Computed values

With DFT-PBEsol, we obtain for monoclinic O6 Sr1 W2 in C2/m, No. 12 (-1% (001) biaxial strain) an E_strain of 2.577 meV/atom and a direction-averaged in-plane stress σip (positive for tension) of -2.962 GPa.

Calculations on monoclinic Fe3 Ni5 in P2/m, No. 10 with EAM (force field) yield a GH of 60.47 GPa, a Hill-averaged Young's modulus of 159.8 GPa, a highest zone-center phonon frequency of the computed cell of 307.5 cm⁻¹, a ν (Hill average) of 0.322, an aggregate compressional wave velocity VP of 5.182 km s⁻¹ and an aggregate shear-wave velocity VS of 2.658 km s⁻¹.

Calculations on rhombohedral Ni1 O1 in R-3m, No. 166 ([1-100] axis strained uniaxially by -2%) with DFT-HSE06 yield an average volume per atom of 9.0 Å³ per atom. As measured, unstrained Ni1 O1 (Fm-3m) has a volume of 9.08 Å³/atom (diffraction).

Calculations on tetragonal Hf1 Pd2 Sr1 in P4/mmm, No. 123 with DFT-PBEsol yield a ρ × λ (directional average) of 14.08 10⁻¹⁶ Ω m², an in-plane ρλ product of 13.16 10⁻¹⁶ Ω m², a c-axis resistivity–mean free path product of 16.37 10⁻¹⁶ Ω m², a ν (Hill average) of 0.322, an aggregate compressional wave velocity VP of 3.700 km s⁻¹ and an aggregate shear-wave velocity VS of 1.896 km s⁻¹.

With DFT-r2SCAN, we obtain for Pt2AgB in P-3m1 (remark: without LO-TO splitting) a highest phonon wavenumber at q = 0 (without LO–TO splitting) of 496 cm⁻¹.

With rev-vdW-DF2, we obtain for monoclinic As2 Cd2 Cs1 K1 in C2/m, No. 12 a calculated band gap of 0.00 eV.

Calculations on tetragonal Li1 N1 Rb2 in P-4m2, No. 115 with r2SCAN+D3(BJ) yield an average volume per atom of 27.2 Å³ per atom.

Calculations on TiMoRu3Co3 in P4mm with PET-OMat-S (machine-learned potential) yield a GH of 107.7 GPa, a Hill-averaged Young's modulus of 278.9 GPa, an elastic constant C11 of 314.0 GPa, an elastic constant C12 of 173.9 GPa, an elastic constant C13 of 185.7 GPa and an elastic constant C33 of 322.5 GPa.

Calculations on tetragonal Cs1 H2 I4 K1 in I422, No. 97 with DFT-HSE06 yield an a-axis lattice constant of 8.279 Å, a c-axis lattice parameter of 9.488 Å, a volumetric mass density of 3.481 g cm⁻³, an average nearest-neighbour interatomic distance of 2.407 Å, a min. H–1NN distance of 1.908 Å and a longest H–neighbour distance in the first coordination sphere of 1.908 Å.

With DFT (LDA), we obtain for tetragonal Ag2 Be1 I4 in I-42m, No. 121 (remark: doubtful: it includes the strain energy of another functional's geometry) a formation energy from the elements of -0.59 eV per atom.

Calculations on orthorhombic S1 Se2 Te1 Zn4 in Pmm2, No. 25 with DFT-r2SCAN yield an average volume per atom of 23.2 Å³ per atom.

Calculations on tetragonal N1 Nb2 Ti1 in P4/nmm, No. 129 (constrained to the HfNb2N lattice) with TM yield a calculated band gap of 0.00 eV.